First-principles data

Q: What does PET-MAD-S 1.6 (machine-learned potential) give for tetragonal ordered Hf0.75Zr0.25O2 in P-42m, tetragonal (-0.5% (001) biaxial strain)?
A: The volume is 11.1 Å³ per atom.

Q: What does EAM (force field) give for orthorhombic TiTaCo3Al3 in Pmm2, orthorhombic (under 3 GPa) (remark: doubtful: it relaxed to a cell whose proportions differ from the given one's by over 8%)?
A: The volume is 14.2 Å³ per atom.

Task: estimate the SevenNet-l3i5 (machine-learned potential) result for rhombohedral Zr3Mo3GaSn in R3, rhombohedral (under 9 GPa).
Answer: volume 17.5 Å³ per atom

Q: What does DFT (PBEsol) give for rhombohedral CdZnSn2O6 in R3, rhombohedral?
A: The volume is 12.2 Å³ per atom.

Q: What does DFT (PBEsol) give for rhombohedral ordered MgSe0.5Te0.5 in R3m, rhombohedral?
A: The volume is 29.6 Å³ per atom.

Q: What does DFT (PBEsol) give for wurtzite GaSb in P63mc (at 2 GPa)?
A: The volume is 27.5 Å³ per atom.

Q: What does PET-MAD-S 1.6 (machine-learned potential) give for Rh2O3(II)-type indium oxide (-0.5% (100) biaxial strain)?
A: The volume is 12.3 Å³ per atom.
Experimentally, unstrained In2O3 (R-3c) has a volume of 12.61 Å³/atom (diffraction).

Task: estimate the DFT (PBE) result for PdNiAuZn in P4/nmm.
Answer: volume 14.3 Å³ per atom

Task: estimate the DFT (PBE) result for orthorhombic Nb7MoN8 in Pmm2, orthorhombic (-0.8% (010) biaxial strain).
Answer: volume 10.5 Å³ per atom

Q: What does MACE-MPA-0 (machine-learned potential) give for trigonal ordered ZnS0.5Se0.5 in P3m1, trigonal (uniaxial strain ε = +3% along [11-20])?
A: The volume is 22.3 Å³ per atom.

Task: estimate the DFT-LDA result for trigonal HfSSe in P3m1, trigonal (uniaxial strain ε = +2% along [11-20]).
Answer: volume 22.2 Å³ per atom

Q: What does DFT (PBE) give for rhombohedral Zr3PtS8 in R-3m, rhombohedral (-2% (11-20) biaxial strain)?
A: The volume is 22.1 Å³ per atom.

Task: estimate the DFT (PBE) result for tetragonal Sr2TiRuO6 in P4/mmm, tetragonal.
Answer: volume 12.3 Å³ per atom

Task: estimate the DFT (PBEsol) result for orthorhombic Sr2ZrSnO6 in Amm2, orthorhombic.
Answer: volume 13.8 Å³ per atom

Q: What does DFT (PBE) give for tetragonal KLaRuO4 in I4mm, tetragonal (+3% (001) biaxial strain)?
A: The volume is 14.5 Å³ per atom.

Q: What does DFT (PBE) give for Si6C5Ge in Cm (+1% biaxial strain in the (001) plane)?
A: The volume is 12.1 Å³ per atom.

Q: What does DFT (PBE) give for orthorhombic MoCr2Ge6 in C222, orthorhombic?
A: The volume is 14.5 Å³ per atom.

Q: What does PET-MAD-S 1.6 (machine-learned potential) give for orthorhombic SnGeSi4 in Imm2, orthorhombic?
A: The volume is 22.8 Å³ per atom.

Task: estimate the DFT-LDA result for Zn3S2Se in I-4m2 (-0.5% biaxial strain in the (001) plane).
Answer: volume 19.6 Å³ per atom

Task: estimate the rev-vdW-DF2 result for monoclinic ordered MoSe0.75Te1.25 in Pm, monoclinic (-2% (001) biaxial strain).
Answer: volume 22.8 Å³ per atom

Task: estimate the DFT (PBEsol) result for Bi2FeAlO6 in R3 (+1.5% uniaxial strain along [0001]) (remark: not the ground state).
Answer: volume 11.9 Å³ per atom

Q: What does PBE+D4 give for cubic lanthanum aluminate in Pm-3m, cubic?
A: The volume is 10.8 Å³ per atom.
As measured, it has a volume of 11.08 Å³/atom (diffraction).

Q: What does DFT (PBE) give for rhombohedral ordered Ta0.5Nb0.5C in R-3m, rhombohedral?
A: The volume is 11.2 Å³ per atom.

Task: estimate the DFT (PBE) result for Sr2CoWS6 in Fm-3m.
Answer: volume 20.8 Å³ per atom

Q: What does MACE-MPA-0 (machine-learned potential) give for rhombohedral IrCu5 in R-3m, rhombohedral?
A: The volume is 13.6 Å³ per atom.

Q: What does PET-OMAD-S (machine-learned potential) give for rhombohedral AgCu2Al in R3m, rhombohedral (under 6 GPa)?
A: The volume is 12.9 Å³ per atom.

Q: What does PET-OMat-S (machine-learned potential) give for MoCu5 in Cm?
A: The volume is 12.6 Å³ per atom.

Task: estimate the DFT (PBEsol) result for monoclinic Ta3VC4 in C2/m, monoclinic (C2/m ordered phase).
Answer: volume 10.5 Å³ per atom

Task: estimate the Stillinger-Weber (force field) result for trigonal CdHgSSe in P3m1, trigonal (-1% (0001) biaxial strain).
Answer: volume 26.0 Å³ per atom

Task: estimate the DFT (PBE) result for rhombohedral HfSi5C6 in R3, rhombohedral.
Answer: volume 11.3 Å³ per atom

Task: estimate the DFT (PBEsol) result for cubic NaBaTiBiO6 in F-43m, cubic (uniaxial strain ε = +2% along [001]).
Answer: volume 13.5 Å³ per atom

Task: estimate the PET-OMat-S (machine-learned potential) result for Sr2MgIrO6 in Fm-3m (-1.2% biaxial strain in the (001) plane) (remark: not the ground state).
Answer: volume 12.5 Å³ per atom